Computed values

## Nb4Fe5Ge [P4/mmm]
TPSS results
net spin moment: 0.45 μ_B/atom

## rhombohedral Co2Ag2Cu3 [R3m, rhombohedral], under 9 GPa
DFT (r2SCAN) results
volume per atom: 12.5 Å^3/atom

## tetragonal ordered ZnS0.8Te0.2 [I-4, tetragonal]
hybrid DFT (HSE06) results
electron effective mass: 0.17 mₑ

## tetragonal Cs2CrF4 [I4/mmm, tetragonal]
DFT-LDA results
remark: not the ground state; doubtful: it includes the strain energy of another functional's geometry
formation enthalpy: -2.67 eV atom⁻¹

## C18H10Br2O2S2 [P21/c]
r²SCAN+D3(BJ)-ATM results
formation enthalpy: -0.14 eV atom⁻¹

## tetragonal GeCO4 [I-4, tetragonal]
MACE-MPA-0 (machine-learned potential) results
G_Hill: 26.98 GPa
Hill-averaged Young's modulus: 67.55 GPa
elastic stiffness constant C11: 102.6 GPa
elastic stiffness constant C12: -5.64 GPa
elastic stiffness constant C13: 38.01 GPa
elastic stiffness constant C33: 62.22 GPa

## CoCu [Pm-3m]
PET-OMat-S (machine-learned potential) results
structural energy difference relative to the Amm2 form: 153.9 meV per atom

## orthorhombic Cs3H2F [Cmcm, orthorhombic]
WC results
hole effective mass m_h* harmonically averaged over directions: 0.802 mₑ
G_Hill: 9.68 GPa
Hill-averaged Young's modulus: 23.90 GPa
maximum zone-centre vibrational frequency of the computational cell: 593.8 1/cm
energy relative to the I4/mmm ordering: -1.458 meV per atom
ν_VRH: 0.235

## tetragonal CsInSe [P4/nmm, tetragonal]
rMS-RPBEl results
formation enthalpy: -0.55 eV atom⁻¹

## C18H10Cl2O2S2 [P-1], +1.5% uniaxial strain along [100], other dimensions held
r²SCAN+D3(BJ) results
theoretical smallest direct gap: 1.453 eV
experimental value: unstrained C18H10Cl2O2S2 (P-1): optical gap 2.08 eV (295 K, optical spectroscopy)

## monoclinic C6H6BFO2 [P2_1/c, monoclinic], +2% equibiaxial strain in (010), other strain components zero
rVV10 results
energy relative to the unstrained structure: 0.887 meV per atom
direction-averaged in-plane stress σ_ip (positive for tension): 0.693 GPa

## orthorhombic La2YBiO4Te2 [Amm2, orthorhombic], -3% [010] uniaxial strain, lateral dimensions fixed
DFT (r2SCAN) results
hole effective mass m_h* harmonically averaged over directions: 0.610 mₑ
energy relative to the unstrained structure: 10.32 meV per atom
σ (uniaxial, tension positive): -5.172 GPa

## Sr3C [Cmme]
HISS results
theoretical band gap: 0.00 eV

## rhombohedral ZnSnCl6 [R-3, rhombohedral]
hybrid DFT (HSE06) results
theoretical band gap: 3.16 eV

## Mg2Cd2Se3Te [C2]
DFT (PBEsol) results
volume per atom: 28.7 Å^3/atom

## hexagonal FeNiP [P-62m, hexagonal]
DFT (PBEsol) results
DOS near E_F (about ±0.2 eV): 0.619 states/eV per atom
spin polarisation in the vicinity of the Fermi level: -70.91 %
max. atomic spin moment m_s: 1.290 Bohr magnetons
magnetocrystalline anisotropy energy E_MCA (positive favors an easy axis): -0.066 meV per atom
magnetocrystalline anisotropy constant K (K > 0 for an easy axis): -0.997 MJ/m³
orbital magnetic moment of the most magnetic element: 0.031 Bohr magnetons

## monoclinic RuTeSe [P2/m, monoclinic]
PET-OMat-S (machine-learned potential) results
G_Hill: 67.46 GPa
Hill-averaged Young's modulus: 169.2 GPa
ν_VRH: 0.254
isotropic aggregate V_P: 5.052 km/s
polycrystalline transverse sound velocity: 2.900 km/s
elastic-constant Debye temperature T_D: 346.4 K

## rhombohedral AgNCO [R3m, rhombohedral]
G0W0+BSE results
E_b (lowest direct exciton): 0.853 eV
E_X (lowest bright state): 3.257 eV
RI at 589 nm (incl. excitons): 1.769

## In2PbMo2O8 [R-3m]
DFT (PBEsol) results
formation enthalpy: -1.62 eV atom⁻¹

## trigonal Ga2Al4P5As [P3m1, trigonal], -4.5% equibiaxial strain in (0001), other strain components zero
DFT (PBEsol) results
median optical excitation energy: 4.726 eV
energy relative to the unstrained structure: 60.44 meV per atom
direction-averaged in-plane stress σ_ip (positive for tension): -11.27 GPa

## tetragonal K2CdSiS4 [I-42m, tetragonal]
PET-MAD-S 1.6 (machine-learned potential) results
formation enthalpy: -1.06 eV atom⁻¹

## orthorhombic monochlorogermane (GeH3Cl) [Cmc2_1, orthorhombic], under 3 GPa
r²SCAN+D3(BJ) results
theoretical band gap: 5.03 eV

## monoclinic C5H5BrIN [P2_1/m, monoclinic]
rVV10 results
remark: without LO-TO splitting
highest optical phonon frequency at Γ: 3154 1/cm

## La2Li3AlPb4 [P-4m2]
PET-OMat-S (machine-learned potential) results
elastic stiffness constant C44: 24.52 GPa
ν_VRH: 0.265
isotropic aggregate V_P: 3.121 km/s
polycrystalline transverse sound velocity: 1.764 km/s
elastic-constant Debye temperature T_D: 200.0 K

## NbMoS4, two-dimensional crystal, +1% equibiaxial in-plane strain
DFT (PBEsol) results
DOS near E_F (about ±0.2 eV): 0.501 states/eV per atom
energy relative to the unstrained structure: 2.659 meV per atom
average in-plane stress σ_2D (+ tensile, − compressive): 1.532 N/m

## cubic MgTaCo2 [Fm-3m, cubic]
DFT (PBEsol) results
net spin moment: 0.23 μ_B/atom

## monoclinic lithium nickel dioxide (LiNiO2) [C2/c, monoclinic]
DFT (r2SCAN) results
volume per atom: 8.9 Å^3/atom

## tetragonal CaAgTeF [P4/nmm, tetragonal], +1% [001] uniaxial strain, lateral dimensions fixed
DFT (r2SCAN) results
electron effective mass: 0.26 mₑ

## tetragonal perovskite monostrontium ruthenate [I4/mcm, tetragonal], under 1.5 GPa
hybrid DFT (HSE06) results
theoretical band gap: 0.00 eV
experimental value: SrRuO3 (Pnma) at ambient pressure: band gap 0 eV (a metal, no gap)

## Ba2HfTaO6 [P4/mmm]
BEEF-vdW results
volume per atom: 14.5 Å^3/atom

## rhombohedral AsSb2Te4 [R-3m, rhombohedral]
rVV10 results
volumetric mass density: 6.125 g/cc
average nearest-neighbor distance: 3.049 Å
length of lattice vector a: 4.453 Å
unit-cell edge length c: 39.25 Å
⟨d_NN⟩ (As site, 6-fold coordination): 3.031 Å

## rhombohedral CuFe3Ni3 [R3m, rhombohedral]
DFT (r2SCAN) results
DOS near E_F (about ±0.2 eV): 0.876 states/eV per atom
spin polarisation in the vicinity of the Fermi level: -68.38 %
max. atomic spin moment m_s: 2.846 Bohr magnetons